First-principles data

Ga7AlN8 (space group Cm), at 4 GPa | mBJ | theoretical bandgap: 3.42 eV
urea (CH4N2O) (space group P-421m), at 4 GPa | HSE06+D3 | theoretical bandgap: 6.93 eV [lab value: CH4N2O (P-421m) at ambient pressure: optical gap = 6.18 eV (optical data)]
CePd2Al3In5 (space group Cm, #8), (100) in-plane biaxial strain of +1.5% | HISS | theoretical bandgap: 0.00 eV
AgGe2Te3 (space group C2/m), Immm order | hybrid DFT (HSE06) | theoretical bandgap: 0.00 eV